In the lab, Cu3V2O8 (P21/c) shows a = 6.253, b = 8.002, c = 6.377 Å (powder X-ray diffraction, on the paper's own axes). Calculations on Cu3V2O8 (P21/c) with r²SCAN (remark: not the ground state) yield a cell parameter a of 6.224 Å, a length of lattice vector b of 7.936 Å, a length of lattice vector c of 6.437 Å and a lattice angle β of the conventional cell of 110.3 degrees.
With r²SCAN, we obtain for a copper-for-nickel substitution (CuNi) (site 4 of 4) in Ni4MoTiSi9 (Cm) (1 in 12) a cell parameter a of 6.563 Å, a length of lattice vector b of 3.788 Å, a length of lattice vector c of 17.09 Å, an avg. dopant–NN distance (8 neighbors) of 2.397 Å and a volume change per atom of 0.802 %.
With r²SCAN, we obtain for Au4GeSb3 (Pm-3m) a cell parameter a of 5.638 Å.
Calculations on Bi substituting for Se (next to 1 Cu and 2 Sc) in BaScCuSe3 (P21/m) (1 in 12) with r²SCAN yield a cell parameter a of 8.613 Å, a length of lattice vector b of 4.050 Å, a length of lattice vector c of 9.311 Å, an avg. dopant–NN distance (3 neighbors) of 2.833 Å and a volume change per atom of 2.339 %.
With r²SCAN, we obtain for LaPdZn (Pnma) a cell parameter a of 7.192 Å, a length of lattice vector b of 4.428 Å, a length of lattice vector c of 8.116 Å, a mass density of 7.986 g/cm^3, a nearest-neighbor distance averaged over all atoms of 2.784 Å and an average distance between Zn and its 4 nearest neighbours of 2.726 Å.
With HSE, we obtain for TlCs4Cl5 (I4) a cell parameter a of 10.95 Å and a length of lattice vector c of 7.005 Å.
With r²SCAN, we obtain for Ca2MgPd4Sb3 (P-4m2) a cell parameter a of 4.418 Å and a length of lattice vector c of 11.16 Å.
Calculations on a silver-for-gallium substitution (Ag_Ga) in MAX-phase GaV2C (1 in 8) with r²SCAN yield a cell parameter a of 2.920 Å, a length of lattice vector c of 12.90 Å, an avg. dopant–NN distance (12 neighbors) of 2.841 Å and a volume change per atom of 1.078 %.
With r²SCAN, we obtain for a scandium-for-titanium substitution (ScTi) in ordered SrHf0.5Ti0.5O3 (C2/m) (1 in 4) a cell parameter a of 9.839 Å, a length of lattice vector b of 5.683 Å, a length of lattice vector c of 5.716 Å, an avg. dopant–NN distance (6 neighbors) of 2.065 Å and a volume change per atom of 1.780 %.
Calculations on BiGa2Au9 (P6/mmm) with r²SCAN yield a cell parameter a of 8.816 Å and a length of lattice vector c of 3.317 Å.
Calculations on ZnSn4 (C2/c) with GGA-PBEsol yield a cell parameter a of 6.408 Å, a length of lattice vector b of 11.76 Å and a length of lattice vector c of 6.555 Å.
With r²SCAN, we obtain for Sr2GaSbP (P21/m) a cell parameter a of 7.392 Å, a length of lattice vector b of 4.445 Å, a length of lattice vector c of 9.711 Å, a mass density of 4.341 g/cm^3, a nearest-neighbor distance averaged over all atoms of 2.633 Å and a lattice angle β of the conventional cell of 107.5 degrees.